Computed values

| crystal | symmetry | system | lab value | functional | remark | calculated Eg^dir [eV] |
|---|---|---|---|---|---|---|
| BiAsSe3 | R3m | - | - | DFT-LDA | - | 0.381 |
| monoclinic CaThI6 | C2/m, no. 12 | - | - | HISS+SOC | - | 3.758 |
| In2Te3 | R-3c | (10-11) surface, 12.2 Å film | bulk In2Te3 (F-43m): smallest direct gap 1.14 eV (298 K) | HSEsol | - | 0.990 |
| In2Al3Sb5 | Imm2 | (010) surface, 11.1 Å film | - | SCAN+rVV10 | - | 1.251 |
| Y2S2Se | Immm | (010) surface, 10.7 Å film | - | GLLB-SC | - | 4.114 |
| trigonal AlAsSiS | P3m1, no. 156 | 2D form, 3 monolayers | - | GW (G0W0 from HSE06) | - | 2.534 |
| monoclinic AgIn2Te3I | Cm, no. 8 | (010) facet, 6.7 Å thick | - | AM05 | - | 0.727 |
| ZrO2 | C2/m | (010) surface, 11.8 Å film | bulk ZrO2 (monoclinic, P21/c): smallest direct gap 5.3 eV (electron energy loss spectroscopy) | HSE | - | 5.418 |
| monoclinic KScTi2O6 | C2/c, no. 15 | - | - | HISS | - | 5.873 |
| monoclinic AuAlS2 | P2/c, no. 13 | (110) facet, 6.3 Å thick | - | GGA-PBEsol | - | 2.269 |
| Tl5Cl3Br2 | C2/m | - | - | r²SCAN+SOC | - | 2.538 |
| hexagonal Y2LuScO6 | P-6m2, no. 187 | (11-20) facet, 7.2 Å thick | - | r²SCAN | - | 3.306 |
| trigonal MgHgZn2Te4 | P3m1, no. 156 | (11-20) facet, 6.6 Å thick | - | HSE | - | 2.570 |
| Zn3Se2Te | P63mc | (10-10) surface, 7.1 Å film | - | HSE | - | 2.371 |
| YCuSTe | P21/c | - | - | HSE | - | 1.184 |
| SbSeCl | R-3m | sheet, 1 layer | - | r²SCAN+D3(BJ) | - | 1.998 |
| monoclinic SrSbS2I | P21/m, no. 11 | (110) facet, 16.8 Å thick | - | HSE | doubtful: the cells may differ in a second way, such as a distortion that only some of them made, so their differences needn't come from the stated change | 2.788 |
| SrLaAgSe3 | P21/m | (100) surface, 15.3 Å film | - | GGA-PBEsol | - | 1.257 |
| orthorhombic Na4TlI5 | Immm, no. 71 | (010) facet, 13.2 Å thick | - | HSEsol | - | 4.185 |
| tetragonal KAgC2 | P4/mmm, no. 123 | (110) facet, 6.0 Å thick | - | HSE | - | 3.964 |
| AsSe2 | C2 | sheet, 2 layers | - | TASK | - | 2.423 |
| rhombohedral CdInSbS | R3m, no. 160 | (11-20) facet, 4.4 Å thick | - | HSEsol | - | 2.592 |
| monoclinic Sc2Ag2SnS6 | C2/m, no. 12 | (010) facet, 11.2 Å thick | - | r²SCAN+rVV10 | - | 1.367 |
| orthorhombic KCaClBr2 | Cmcm, no. 63 | (100) facet, 8.4 Å thick | - | HSE | - | 4.715 |